Simulation summary

Compound; Symmetry; Case; Method; Average volume per atom [Å³/atom]; experiment
Y4Sc2AlInN8; Pm; -; PBE; 12.9; -
Ba₃Hf₂O₉Ti; P4/mmm; -; MACE-MPA-0 (machine-learned potential); 14.3; -
bromargyrite (silver monobromide); -; starting from the halite prototype; GFN1-xTB (tight binding); 25.1; volume 24.04 Å³/atom (diffraction)
Au₇InO₄; C2/m; -; PBE; 19.5; -
zinc-blende Si₀.₅Ge₀.₅; -; -; optB88-vdW; 22.2; -
β-bismuth(III) fluoride; -; ε_biax = +1% in the (001) plane; PET-OMAD-S+D3(BJ) (machine-learned potential); 13.2; unstrained BiF3 (Fm-3m): volume 12.09 Å³/atom (295 K, diffraction)
ferroelectric lithium metaniobate; -; ε_biax = -1.5% in the (0001) plane; PET-MAD-S 1.6 (machine-learned potential); 10.3; unstrained LiNbO3 (R3c): volume 10.62 Å³/atom (diffraction)
BiTiO3; R3m; -; MACE-MPA-0 (machine-learned potential); 13.1; -